First-principles data

monoclinic silver carbonate, -2.4% strain along the [010] axis, no transverse cell relaxation by DFT (r2SCAN) (remark: doubtful) → directional harmonic mean hole mass ⟨1/m$_{h}$*⟩⁻¹ 1.140 m_0
rock-salt strontium selenide (space group Fm$\bar{3}$m), at a pressure of 2 GPa by SCAN → atomic volume 29.6 Å³/atom [lab value: SrSe (Fm-3m) at ambient pressure: volume 30.23 Å³/atom (diffraction)]
ordered Sn$_{0.5}$Si$_{0.5}$O$_{2}$ (space group Cmmm), -1.6% equibiaxial strain in (100) by rigid-ion Morse (force field) → energy relative to the unstrained structure 6.952 meV atom⁻¹, half-trace of the in-plane stress tensor (compression negative) -7.063 GPa
AlSc$_{2}$N$_{3}$ (space group I4/mmm), +2.4% (110) biaxial strain, out-of-plane dimension fixed by WC → calculated lowest direct band-gap energy E$_{dir}$ 0.446 eV
AlGaO$_{3}$ (space group R3) by DFT (PBEsol) (remark: doubtful: it includes the strain energy of another functional's geometry) → formation energy from the elements -2.48 eV per atom
TiSnPb$_{2}$O$_{6}$ (space group P4mm) by DFT (PBE) → a-axis length 5.669 Å, lattice parameter c 4.306 Å, density ρ 8.125 g/cm3, mean nearest-neighbour (NN) spacing 2.065 Å, smallest first-neighbour distance of titanium 1.752 Å, longest Ti–neighbour distance in the first coordination sphere 1.752 Å
ordered Cd$_{0.25}$Zn$_{0.75}$Te (space group P3m1), +2.4% equibiaxial strain in (0001) by CHGNet 0.3.0 (machine-learned potential) → energy relative to the unstrained structure 4.490 meV atom⁻¹, half-trace of the in-plane stress tensor (compression negative) 0.948 GPa
ordered Cd$_{0.25}$Hg$_{0.75}$Se$_{0.5}$Te$_{0.5}$ (space group Pm) by DFT (PBEsol) → mean bond length between the Hg site and its 4 nearest neighbours 2.747 Å
AlFe$_{2}$Mo (space group Fm$\bar{3}$m), at the lattice parameters of CrFe$_{2}$Al by DFT (PBEsol) → DOS within ~0.2 eV of E$_{F}$ 0.821 states/eV per atom, Fermi velocity averaged over the Fermi surface 2.133 10⁵ m/s, spin polarization near E$_{F}$ 71.46 %, VRH shear modulus G 107.1 GPa, polycrystalline Young's modulus (Hill) 292.8 GPa, single-crystal elastic constant C11 439.8 GPa
WZrS4 (space group P-3m1) by PBE+D3(BJ) → compression modulus 53 GPa
3C-SiC (space group F-43m), -1% biaxial strain in the (111) plane by hybrid DFT (HSE06) → calculated lowest direct band-gap energy E$_{dir}$ 5.774 eV [lab value: unstrained SiC (cubic, F-43m): smallest direct gap 6.0 eV (300 K)]
ordered CuIn$_{0.5}$Al$_{0.5}$S$_{2}$ (space group P$\bar{3}$m1) by DFT (PBE) → VRH shear modulus G 18.44 GPa, polycrystalline Young's modulus (Hill) 50.67 GPa, single-crystal elastic constant C11 86.06 GPa, single-crystal elastic constant C12 35.39 GPa, single-crystal elastic constant C13 46.03 GPa
TiAs (space group Fm-3m) by optB88-vdW → DOS within ~0.2 eV of E$_{F}$ 0.836 states/eV per atom, Fermi velocity averaged over the Fermi surface 4.126 10⁵ m/s
Au$_{5}$HCl$_{4}$ (space group I4/mmm), at a pressure of 1.5 GPa by PET-OMat-S+D3(BJ) (machine-learned potential) → atomic volume 22.3 Å³/atom
LaLuO$_{3}$ (lanthanum lutetium oxide) (space group P3m1), -1.6% equibiaxial strain in (0001) by MACE-MPA-0 (machine-learned potential) (remark: without LO-TO splitting) → maximum zone-center phonon frequency (no LO-TO splitting) 505 cm^-1
CuAu-ordered In$_{0.5}$Ga$_{0.5}$Sb (space group P$\bar{4}$m2), uniaxially strained by +2.4% along [100] by DFT (PBEsol) → calculated bandgap energy 0.00 eV [lab value: unstrained In0.5Ga0.5Sb (alloy, F-43m): band gap 0.43 eV]